DFT results

| crystal | symmetry | system | theory | remark | cell volume per atom [Å3/atom] | measured |
|---|---|---|---|---|---|---|
| Cu3AsS2Se2 | I-42m | randomly mixed alloy | r²SCAN | - | 19.7 | - |
| W0.762Mo0.238Si2 | I4/mmm | random alloy | r²SCAN | - | 13.4 | - |
| Co2Fe0.25V0.75Al | Fm-3m | randomly mixed alloy | r²SCAN | - | 11.6 | - |
| GexMg1−xTe (x = 0.622) | R3m | randomly mixed alloy | r2SCAN+rVV10 | - | 26.6 | - |
| YbRu3B2 | P6/mmm | - | r²SCAN | - | 12.9 | volume = 12.89 Å³/atom (diffraction) |
| LaxNd1−xAlO3 (x = 0.476) | Pm-3m | randomly mixed alloy | r²SCAN | - | 10.7 | - |
| SnxTi1−xO2 (x = 0.119) | P4_2/mnm | randomly mixed alloy | r²SCAN | - | 10.6 | - |
| Cd0.104Zn0.896S | P63mc | random alloy | r2SCAN+rVV10 | - | 19.9 | - |
| Ce2NI3 | C2/m | - | r2SCAN+rVV10 | - | 32.9 | - |
| Ni0.25Cu0.75WO4 | P2/c | random alloy | r2SCAN+U | The cell didn't keep the structure that is given, since it was strained by 5%, so its values are those of a distorted form | 10.9 | - |
| (YxSc1−x)2Si2O7 (x = 0.25) | C2/m | randomly mixed alloy | r²SCAN | - | 11.8 | - |
| InxV1−xN (x = 0.75) | P6_3mc | randomly mixed alloy | r²SCAN | - | 14.6 | - |
| InP1−xAsx (x = 0.111) | F-43m | randomly mixed alloy | r2SCAN+rVV10 | - | 25.8 | - |
| half-Heusler MgNiBi | - | - | r²SCAN | - | 19.9 | - |
| tellurite (TeO2) | - | - | r2SCAN+rVV10 | - | 15.2 | volume = 15.36 Å³/atom (diffraction) |
| Cu17In2 | R-3m | - | r²SCAN | - | 12.9 | - |